Calculated properties

TiFeO3 (Amm2) by HSEsol → volume 11.5 Å^3/atom; vs expt.: TiFeO3 (R-3): volume = 10.53 Å³/atom (diffraction)
Ni3Sn (I4/mmm), biaxially strained by -1% in the (110) plane by PET-MAD-S 1.6 (machine-learned potential) → volume 12.4 Å^3/atom; vs expt.: unstrained Ni3Sn (Fm-3m): volume = 13.37 Å³/atom (diffraction)
cubic calcium metasilicate perovskite (Pm-3m) by MACE-MPA-0+D3(BJ) (machine-learned potential) → volume 9.2 Å^3/atom; vs expt.: CaSiO3 (P-1): volume = 13.26 Å³/atom (diffraction)
ordered BaS0.5Te0.5 (R3m) by revTPSS → volume 50.9 Å^3/atom
K2BeGeCl6 (R3) by PET-OMat-S (machine-learned potential) → volume 33.3 Å^3/atom
lead(IV) sulfide (I4/mcm), ε_[100] = +3.6%, uniaxial by SCAN+rVV10 → volume 23.6 Å^3/atom
Y3ScC2S2 (P3m1) by PET-OMat-S (machine-learned potential) → volume 18.2 Å^3/atom
orthorhombic barium disilicide by DFT (r2SCAN) → volume 29.5 Å^3/atom; vs expt.: volume = 29.03 Å³/atom (diffraction)
La3YBi4 (Cmmm) by MACE-MPA-0 (machine-learned potential) → volume 35.8 Å^3/atom
YRh3B2 (P6/mmm) by MS2 → volume 13.0 Å^3/atom
Rb2PdSe2 (Immm) by DFT-LDA → volume 27.3 Å^3/atom
Y2LuAlO (P4/mmm), external pressure of 10 GPa by DFT (r2SCAN) → volume 18.7 Å^3/atom
Cs3Ta2BiO9 (P-3m1) by DFT (PBEsol) → volume 14.4 Å^3/atom
Ge2Bi2Te5 (R3m) by rVV10 → volume 33.5 Å^3/atom
Ta3AlB8 (P6/mmm) by PET-OMAD-S (machine-learned potential) → volume 8.9 Å^3/atom
La3LuS6 (P3m1) by r2SCAN+SOC → volume 25.7 Å^3/atom
A15 Zr3Au by DFT (PBEsol) → volume 20.2 Å^3/atom; vs expt.: volume = 20.64 Å³/atom (diffraction)
ZrSeS (P2/m) by rVV10 → volume 24.6 Å^3/atom
Al5N3O3 (Pmm2) by DFT (r2SCAN) → volume 11.3 Å^3/atom
AuSnSb2 (Cmmm) by AM05 → volume 25.2 Å^3/atom
ordered Ge0.5Si5.5C (R3m), ε_[0001] = -0.8%, uniaxial by DFT (PBEsol) → volume 17.2 Å^3/atom
Sn2Ge2Te3Se5 (P1) by PET-MAD-S 1.6 (machine-learned potential) → volume 32.1 Å^3/atom
MnCd3Te4 (P-43m) by DFT (r2SCAN) (remark: not the ground state) → volume 34.3 Å^3/atom
ordered Cd0.5Zn0.5Se0.5Te0.5 (Pmm2), biaxially strained by +1% in the (001) plane by DFT (r2SCAN) → volume 28.8 Å^3/atom
Bi6WO12 (R-3) by MS0 → volume 15.4 Å^3/atom
LaCd2 (P6/mmm) by DFT (r2SCAN) → volume 26.8 Å^3/atom
Ti2MoAl (P4/mmm) by PET-OMAD-S (machine-learned potential) → volume 15.7 Å^3/atom
V3Ni2 (I4/mmm), ε_[001] = +1%, uniaxial by DFT (PBEsol) → volume 11.8 Å^3/atom
NiAuIn (Imma) by HISS+SOC → volume 18.0 Å^3/atom
HfPd2P2 (P-3m1) by MS-B86bl → volume 16.2 Å^3/atom
L12 TaCo3 (Pm-3m), biaxially strained by +2.4% in the (111) plane by hybrid DFT (HSE06) → volume 11.9 Å^3/atom; vs expt.: unstrained TaCo3 (Pm-3m): volume = 12.36 Å³/atom (diffraction)
ScKTe2 (P-421m) by hybrid DFT (HSE06) → volume 34.8 Å^3/atom